First-principles data

Task: estimate the r²SCAN+rVV10 result for Ba2P2TeO9 (space group P-1, no. 2).
Answer: bulk modulus 57 GPa

Task: estimate the HSE06 hybrid DFT result for Hf3ZrO8 (space group P1, no. 1).
Answer: E_f -3.60 eV per atom

Q: What does r2SCAN meta-GGA give for the (321) facet of A15 Ti3Ir (space group Pm-3n, no. 223)?
A: The surface energy per unit area is 2.14 J/m2.

Task: estimate the rev-vdW-DF2 result for GaAsS3 (space group Cmc21).
Answer: E_f -0.36 eV per atom

Task: estimate the r²SCAN+rVV10 result for LaSiTe3 (space group P21/c, no. 14).
Answer: bulk modulus 39 GPa

Q: What does r²SCAN+U give for Rb2MnF5 (space group P4/mmm, no. 123)?
A: The crystallographic density D_x is 3.52 g cm⁻³ and the energy relative to competing phases is -7 meV/atom.

Q: What does r²SCAN+rVV10 give for MgBeSi2P4 (space group I-4, no. 82)?
A: The crystallographic density D_x is 2.37 g cm⁻³, the energy relative to competing phases is 54 meV/atom and the cohesion energy is 4.12 eV per atom.

Q: What does r2SCAN meta-GGA give for RbNaCdO2 (space group C2/m, no. 12)?
A: The crystallographic density D_x is 4.73 g cm⁻³, the energy relative to competing phases is 20 meV/atom and the cohesion energy is 3.01 eV per atom.

Task: estimate the r2SCAN meta-GGA result for BaTe2O6 (space group Cmcm).
Answer: net spin moment 0.00 Bohr magnetons per atom

Q: What does r2SCAN meta-GGA give for TmMn4Si2 (space group Cmmm, no. 65)?
A: The average volume per atom is 15.2 Å³/atom.

Q: What does HSE06 hybrid DFT give for Co2Te3O8 (space group C2/c, no. 15)?
A: The HSE06 Young's modulus is 65 GPa, the shear modulus of elasticity is 25.4 GPa, the Heyd–Scuseria–Ernzerhof (HSE06) bulk modulus B is 48 GPa and the Poisson ratio of the polycrystal is 0.276.
In experiments on it, the bulk modulus is 40 GPa (powder, synchrotron X-ray diffraction in neon).

Q: What does r2SCAN meta-GGA give for MnCoP2 (space group Pmc21) (remark: the magnetic order is undecided)?
A: The maximum local magnetic moment is 1.81 μ_B, the net magnetization is 0.00 T, the absolute spin polarisation at the Fermi level is 0.00 % and the E(lowest non-FM order) − E(FM) is -5.2 meV per magnetic atom.

Q: What does r2SCAN meta-GGA give for FeRh2Cd (space group Fm-3m)?
A: The crystallographic density D_x is 10.51 g cm⁻³, the energy relative to competing phases is 91 meV/atom, the cohesion energy is 4.30 eV per atom and the density of states at the Fermi level is 0.34 per eV per atom.

Q: What does r²SCAN+U give for CuCdF4 (space group P21/c, no. 14) (remark: the magnetic order is undecided)?
A: The net spin moment is 0.17 Bohr magnetons per atom.

Task: estimate the r2SCAN meta-GGA result for ThCu5Hg (space group Pnma).
Answer: net spin moment 0.00 Bohr magnetons per atom

Q: What does r2SCAN meta-GGA give for Hf3C2O (space group C2/m, no. 12)?
A: The E_f is -1.67 eV per atom.